Computed values

SnSSe [C2/m] by PBE+D3(BJ) => hole mass (harmonic mean over directions) 0.749 m_e
ScInN2 [R-3m] by DFT-PBE => hole mass (harmonic mean over directions) 0.422 m_e, shear modulus (Hill average) 100.2 GPa, Young's modulus (Hill average) 253.5 GPa, elastic constant C11 357.0 GPa, elastic constant C12 103.7 GPa
NaLiGa2Te4 [P-42c] by DFT-PBEsol => hole mass (harmonic mean over directions) 0.381 m_e, energy relative to the I-4 order 17.08 meV/atom
cubic ZrO2 [Fm-3m] by DFT-PBE => hole mass (harmonic mean over directions) 0.711 m_e
Ca2ScNbO6 [Pmm2] by rSCAN (remark: doubtful) => hole mass (harmonic mean over directions) 1.577 m_e
BaCdOS [Cmcm] by DFT (r2SCAN) => hole mass (harmonic mean over directions) 0.722 m_e
Mo2S3Te, 2D sheet by DFT-PBE => hole mass (harmonic mean over directions) 4.085 m_e
MgZn2O3 [Imm2], at 15 GPa by vdW-DF-cx => hole mass (harmonic mean over directions) 0.740 m_e
YGaAl2N4 [P-42m], +3.6% shear strain between [110] and [001] by TPSS => hole mass (harmonic mean over directions) 1.596 m_e
Pb3SnO4 [Pm], +1% biaxial strain in the (001) plane by rev-vdW-DF2 (remark: doubtful) => hole mass (harmonic mean over directions) 1.021 m_e
GeSi2O6 [C2], +1.5% biaxial strain in the (100) plane by DFT-PBE (remark: doubtful) => hole mass (harmonic mean over directions) 3.729 m_e
MgZnAl4O8 [F-43m] by DFT-PBE (remark: doubtful) => hole mass (harmonic mean over directions) 1.066 m_e
CaZrO3 [Cm], -1.6% biaxial strain in the (010) plane by DFT (r2SCAN) (remark: doubtful) => hole mass (harmonic mean over directions) 3.030 m_e
TiSi3O8 [R3m], +3.38% shear strain between [0001] and [1-100] by DFT-PBE => hole mass (harmonic mean over directions) 1.456 m_e
beta-K2CO3 [C2/c] by PBE+D3 (remark: doubtful) => hole mass (harmonic mean over directions) 3.940 m_e
LuAl3O6 [R3], +1.5% biaxial strain in the (11-20) plane by PBE+D3 (remark: doubtful) => hole mass (harmonic mean over directions) 2.350 m_e
ZnPb3O4 [P4mm] by r2SCAN+rVV10 => hole mass (harmonic mean over directions) 1.524 m_e
GeSi5N8 [Pm], -1% uniaxial strain along [100] by DFT-PBE => hole mass (harmonic mean over directions) 1.105 m_e, energy relative to the unstrained cell 1.076 meV/atom, uniaxial stress, positive in tension -2.792 GPa
defect chalcopyrite ZnAl2Se4 by DFT (r2SCAN) (remark: doubtful) => hole mass (harmonic mean over directions) 0.468 m_e
ScPb2TaO6 [Pmm2] by DFT-PBEsol (remark: doubtful) => hole mass (harmonic mean over directions) 0.576 m_e
Be2TeS [P-4m2] by DFT-PBEsol => hole mass (harmonic mean over directions) 0.326 m_e
CeOS [F-43m] by DFT-PBEsol => hole mass (harmonic mean over directions) 1.231 m_e
CdGa2S4 [Fd-3m] by DFT (LDA) => hole mass (harmonic mean over directions) 0.644 m_e; vs expt.: CdGa2S4 (I-4): hole mass 0.59 m_e (single crystal, 10 K, analysis of measured exciton spectra)
ZnSnO2 [P4mm] by PBE+D3(BJ) (remark: doubtful) => hole mass (harmonic mean over directions) 1.095 m_e